Calculated properties

When BaCaNi (P2_1/m, no. 11) is calculated with r²SCAN+rVV10, the volume is 34.5 Å³/atom. When SmMnB4 (Pbam) is measured, the volume is 10.02 Å³/atom (diffraction). We ran r2SCAN meta-GGA on SmMnB4 (Pbam, no. 55) and found that its volume is 10.2 Å³/atom. We ran r²SCAN0 on Sn8Ge7IrF48 (Fmmm, no. 69) and found that its volume is 18.1 Å³/atom. When LiAg7B24O40 (P1) is calculated with r²SCANh, the volume is 9.2 Å³/atom. We ran vdW-DF3-opt2 on Y2Cl3 (C2/m) and found that its volume is 25.3 Å³/atom. We ran r2SCAN meta-GGA on Mo2AlGe3 (P3_212, no. 153) and found that its volume is 14.9 Å³/atom. When AuSn3Se2 (I4/mmm) is calculated with r2SCAN meta-GGA, the volume is 25.2 Å³/atom. Experiment gives DyCrO4 (I41/amd) a volume of 13.34 Å³/atom (diffraction). We ran HSE06 hybrid DFT on DyCrO4 (I4_1/amd, no. 141) and found that its volume is 13.1 Å³/atom.